Crystal & Space group & Case & Functional & Remark & Result & measured \\
\hline
GeSiSn$_{2}$ & Pm, #6 & (010) facet, 14.8 Å film, hydrogen-capped & PBEsol & - & VBM depth below vacuum 4.4 eV & - \\
Cs2CdGeSO3 & P1 & - & r2SCAN & - & volume 23 A^3/atom & - \\
IrTa & Pmma, #51 & substitutional indium impurity at the tantalum site (site 1 of 2), 1 in 12 & HSE06 & doubtful: it includes the strain energy of another functional's geometry & energy of substitution 1.2 eV & - \\
Ag$_{7}$Au$_{3}$Sn & P3m1, #156 & neutral missing silver atom (next to 8 Ag, 2 Au and 1 Sn), 33-atom cell & HSE06 & - & N(E) within ~0.4 eV of E$_{F}$ 0.249 states/eV per atom & - \\
PdSe2 & P21/c & Pt substituting for Pd, 1 in 12 & TASK & - & computed widest DOS gap near the Fermi level E$_{F}$ 0.316 eV; computed ε(lowest unoccupied) − ε(highest occupied) 0.316 eV & undoped PdSe2 (layered pentagonal, Pbca): band gap = 0.49 eV (300 K, photoconductor spectral response) \\
HfTe$_{4}$Ti & P2/m, #10 & substitutional yttrium impurity at the hafnium site, 1 in 4 & r2SCAN+D3(BJ) & - & N(E) within ~0.4 eV of E$_{F}$ 0.276 states/eV per atom & - \\
IrRh2Pt & R-3m & (11-20) surface, 8.1 Å film & HSE12s & - & work function Φ 4.8 eV & - \\
NbTa$_{10}$ & C2/m, #12 & (001) facet, 21.3 Å film & r2SCAN+SOC & - & work function Φ 3.8 eV & - \\
Ge$_{8}$Si$_{3}$Sn & P3m1, #156 & substitutional phosphorus impurity at the germanium site (site 1 of 8), 1 in 32 & r2SCAN & - & energy of substitution 0.4 eV & - \\
CGeHf$_{3}$N & P-3m1, #164 & substitutional aluminum impurity at the germanium site, 1 in 6 & r2SCAN & - & a 3.244 Å; lattice parameter c 18.92 Å; average bond length at the dopant site (6 nearest neighbors) 2.878 Å; relative change in mean atomic volume 0.409 % & - \\
Ba$_{5}$Bi$_{5}$Ga$_{2}$ & C2/m, #12 & (110) facet, 9.0 Å film & LDA & - & N(E) within ~0.2 eV of E$_{F}$ 0.374 states/eV per atom & - \\
Ag$_{8}$In$_{3}$ & C2/m, #12 & (100) facet, 13.5 Å film & r2SCAN+D3(BJ)-ATM+SOC & doubtful: it includes the strain energy of another functional's geometry & surface formation energy 1.2 J/m² & - \\
Cd$_{4}$S$_{4}$SeZn & Imm2, #44 & (010) facet, 8.1 Å film & LDA & - & computed band gap E$_{g}$ 1.5 eV & - \\
GaPtSi & P4/nmm, #129 & neutral silicon-on-gallium antisite defect, 24-atom cell, from the pure elements & optB88-vdW & doubtful: it includes the strain energy of another functional's geometry & energy of formation 0.3 eV & - \\
Hg$_{3}$Se$_{4}$Sn & I-42m, #121 & (100) facet, 9.4 Å film & r2SCAN & - & average nearest-neighbor distance 2.552 Å; slab thickness between the outermost nuclei 9.181 Å; shortest interatomic distance 2.459 Å & - \\
Cd$_{3}$Hg$_{2}$S$_{3}$Te$_{2}$ & Cm, #8 & - & PBEsol & - & volume 28 A^3/atom & - \\
Se$_{2}$Ti & R-3m, #166 & 2D form, 2 layers & HSE06+D3(BJ) & - & N(E) within ~0.2 eV of E$_{F}$ 0.116 states/eV per atom & - \\
F$_{6}$Hg$_{2}$TlW & Immm, #71 & substitutional sulfur impurity at the fluorine site (site 1 of 2), 1 in 18 & r2SCAN & - & a 5.903 Å; cell parameter along the b axis 7.520 Å; lattice parameter c 10.05 Å; average nearest-neighbor distance at the doped site 2.154 Å; relative change in mean atomic volume 2.615 % & - \\
SrTeH2F4 & P-1 & - & r2SCAN & - & heat of formation -1.8 eV/atom & - \\
CrMgO$_{4}$ & C2/m, #12 & substitutional phosphorus impurity at the oxygen site (site 3 of 5), 1 in 32 & PBE0 & - & computed widest DOS gap near the Fermi level E$_{F}$ 2.818 eV; computed ε(lowest unoccupied) − ε(highest occupied) 2.818 eV; net magnetic moment of the simulation cell (spin only) 3 μ_B; max. atomic spin moment m$_{s}$ 1.000 μ_B & - \\
Al$_{2}$As$_{5}$BIn$_{2}$ & R3m, #160 & - & PBEsol & - & volume 23 A^3/atom & - \\
InPd$_{4}$Pt$_{2}$ & C2/m, #12 & (110) facet, 10.7 Å film & HSE06 & - & work function Φ 4.9 eV & - \\
CaS$_{4}$Sn$_{2}$ & Ama2, #40 & - & HSE06 & - & computed widest DOS gap near the Fermi level E$_{F}$ 2.236 eV; computed ε(lowest unoccupied) − ε(highest occupied) 2.236 eV & - \\
Ga2Al2BP5 & Cm & - & SCAN & - & strong optical absorption onset E$_{onset}$ at 10 μm⁻¹ 3.422 eV; reflectivity at 589 nm 28.59 %; n(589 nm) 3.297; k at 589 nm 0.038; n(193 nm) 1.701; k at 193 nm 3.043 & - \\